First-principles data

SevenNet-0+D3(BJ) (machine-learned potential) predicts that a 2D form of rhombohedral Sb2 Se1 Te2 in R-3m, no. 166 (2L) has a cleavage energy of 0.5 J/m2.
r²SCAN gives tetragonal Br1 Cl5 K2 W1 in I4mm, no. 107 a formation energy of -1.5 eV/atom.
GGA-PBE gives rhombohedral lithium indate in R-3m, no. 166 (remark: doubtful) a hole mass (harmonic mean over directions) of 1.135 m_e.
GGA-PBE predicts that tetragonal strontium hafnium oxide in I4/mcm, no. 140 has a highest zone-centre vibration of the computed cell of 802.9 cm⁻¹.
GGA-PBE gives Pd incorporated on the Rh sublattice in rhombohedral Ga4 Li2 Pt1 Rh1 in R-3m, no. 166 (biaxially strained by +2% in the (0001) plane ({111} in cubic notation), 14.3% replaced by palladium) a lattice constant a of 4.428 Å, a lattice constant c of 21.07 Å, a mean distance from the doped site to its 8 nearest neighbours of 2.713 Å and a change in volume per atom of 0.172 %.
r²SCAN gives neutral C in an interstitial position in cubic Laves phase SrRh2 (supercell size: 24 atoms) a density of states within about 0.4 eV of the Fermi level of 0.883 states/eV per atom.
GGA-PBEsol gives V substituting for Hf in a sheet of HfSe2 (1 in 12) a lattice constant a of 3.669 Å, a height between the outermost atoms of 3.192 Å, a mean distance from the doped site to its 6 nearest neighbours of 2.551 Å and a change in area per atom of -2.263 %.
LDA predicts that monoclinic ordered Sn0.2Ge0.1Si0.7 in Cm, no. 8 has a formation energy of 0.1 eV/atom.
GGA-PBE gives tetragonal Al1 Mn2 Zn1(110) in P4/mmm, no. 123 (7.7 Å thick film) a surface energy of 1.7 J/m2.
GGA-PBE gives orthorhombic Pt1 Si2 Ti1(100) in Pmn2_1, no. 31 (4.0 Å thick film) a density of states within about 0.2 eV of the Fermi level of 0.606 states/eV per atom.
r²SCAN predicts that neutral Cu in an interstitial position in trigonal Al2 As2 Ga1 P1 in P3m1, no. 156 (supercell size: 24 atoms) (remark: doubtful) has a net spin moment of the cell of 0.312 μB and a largest spin moment on one atom of 0.025 μB.
GGA-PBEsol gives hexagonal Ga2 La1 in P6/mmm, no. 191 a formation energy of -0.7 eV/atom. Experiment gives Ga2 La1 (P6/mmm) a formation enthalpy of -208 kJ/mol (give or take 0.025, by direct synthesis calorimetry).
PET-MAD-S 1.6 (machine-learned potential) predicts that rhombohedral Pd1 Pt1 Te2 in R3m, no. 160 has a lowest optical phonon at the zone centre (negative if imaginary) of 79.09 cm⁻¹.
GGA-PBEsol predicts that neutral H in an interstitial position in chalcopyrite beryllium silicon nitride (32 atoms per supercell, pure elements as reference) has a formation energy of 3.0 eV.
optB88-vdW gives tetragonal Ir3 V1(100) in I4/mmm, no. 139 (5.7 Å thick film) a theoretical band gap of 0.0 eV.
LDA gives the (11-20) surface of CdZnSSe in P3m1 (8.0 Å film) (remark: doubtful: it includes the strain energy of another functional's geometry) a surface energy of 0.4 J/m2.
GGA-PBEsol predicts that rhombohedral ordered Mg0.5Cd0.5Te(11-20) in R3m, no. 160 (11.4 Å thick film) has an electron affinity of 3.8 eV.
GGA-PBEsol predicts that NbSiC2 in R3m has a lattice constant a of 3.185 Å and a lattice constant c of 16.59 Å.
r²SCAN gives vanadium incorporated on the Sn sublattice (site 1 of 2) in orthorhombic ordered Sn0.75Ge0.25O2 in Cmmm, no. 65 (1 of 6 replaced) a lattice constant a of 6.555 Å, a lattice constant b of 6.568 Å, a lattice constant c of 6.205 Å, a mean distance from the doped site to its 6 nearest neighbours of 1.957 Å and a change in volume per atom of -2.457 %.
GGA-PBE predicts that orthorhombic Cu1 Sn1 Zn1(110) in Fmmm, no. 69 (6.8 Å thick film) has a work function of 3.9 eV.
GGA-PBE predicts that a neutral Ga interstitial in rhombohedral gallium trifluoride in R-3c, no. 167 (supercell size: 32 atoms) has a largest shift of a host atom of 0.265 Å.
PET-MAD-S 1.6 (machine-learned potential) gives tetragonal C1 Hf1 N1 Zr1 in P4/mmm, no. 123 a formation energy of -1.6 eV/atom.
revPBE gives a (110)-cut slab of P1 Pb1 S1 Y1 (thickness: approx. 12 Å, indexing: ordered cell) (remark: doubtful) a density of states within about 0.2 eV of the Fermi level of 0.068 states/eV per atom.
PW91 gives the (110) surface of CdIn in P4/nmm (4.5 Å film) (remark: doubtful: the k-mesh, or the interpolation on it, may be too coarse) a density of states within about 0.2 eV of the Fermi level of 0.739 states/eV per atom.
GGA-PBE predicts that rhombohedral Al3 Ni2 in R-3m, no. 166 has a lattice constant a of 2.774 Å and a lattice constant c of 30.95 Å.
TPSS gives InAlN2 in P3m1 a theoretical smallest direct gap of 0.973 eV. When Al0.5In0.5N (alloy, wurtzite, P63mc) is measured, the optical gap is 2.56 eV (film, sputtered on sapphire, degenerate n-type 10^20-10^21 cm-3, Burstein-Moss shifted).
r²SCAN+D3(BJ) gives a 2D form of In6 S1 Se2 Te3 (remark: doubtful: it includes the strain energy of another functional's geometry) an energy of mixing from In2TeSe and In2TeS as such sheets of -1.502 meV/atom.
GGA-PBE gives MgPdPt2N3F3 in Pm a density of 7.486 g/cm³, a mean distance to the nearest neighbour of 1.941 Å, a lattice constant a of 6.276 Å, a lattice constant b of 3.070 Å, a lattice constant c of 7.628 Å and a β of the conventional cell of 110.7 °.
GGA-PBEsol predicts that YSc2InN4 in I-4m2 has a lattice constant a of 4.626 Å, a lattice constant c of 9.233 Å, a density of 5.878 g/cm³, a mean distance to the nearest neighbour of 2.237 Å and a shortest distance between two atoms of 2.195 Å.
WC gives a (0001)-cut slab of Pb1 Ti3 (ca. 10 Å thick) (remark: doubtful: a missing or small moment may come from starting with too little spin, or none) a density of states within about 0.2 eV of the Fermi level of 1.546 states/eV per atom.
MACE-MPA-0 (machine-learned potential) gives trigonal ordered Ga1.5Al0.5NP in P3m1, no. 156 an elastic constant C44 of 46.48 GPa, a Poisson's ratio (Hill average) of 0.287 and a Vickers hardness (empirical estimate) of 7.176 GPa.
GGA-PBEsol gives orthorhombic tantalum(V) oxide(010) in Pmmn, no. 59 (13.0 Å thick film) a surface energy of 0.7 J/m2.